PBE+D3(BJ) run on wurtzite CdSe (space group P63mc), (10-10) surface, 15.2 Å film finished: ionization potential = 5.71 eV; vs measured: CdSe (P63mc): ionisation energy = 6.62 eV (photoemission)
DFT (PBEsol) run on orthorhombic lanthanum scandate, (001) slab, 5.6 Å film finished: calculated band gap E_g = 3.46 eV; vs measured: bulk LaScO3 (Pnma): band gap = 6.0 eV (onset of optical conductivity)
AM05 run on rhombohedral GaAlAsSb (space group R3m, #160) finished: calculated band gap E_g = 0.00 eV
DFT-LDA run on corundum-type indium oxide, (0001) slab, 7.3 Å film finished: surface formation energy = 1.37 J m-2
PBE+D3(BJ) run on monoclinic Ge2SiP3 (space group Cm, #8), free-standing 2D crystal, 2 layers finished: mean distance to the closest neighbouring atom = 2.319 Å, vertical distance between the top and bottom atoms = 11.17 Å, average spacing between neighboring layers = 6.277 Å
DFT (PBEsol) run on hexagonal vanadium diboride, carbon replacing boron (C_B), 1 in 16 finished: substitution energy = 2.04 eV
PBE+D3 run on trigonal Al4N3P (space group P3m1, #156), sulfur replacing phosphorus (S_P), 1 in 4 finished: DOS within ~0.4 eV of E_F = 0.111 states/eV per atom
DFT (PBEsol) run on monoclinic Li2TaNbO6 (space group C2, #5) finished: formation energy from the elements = -2.68 eV atom⁻¹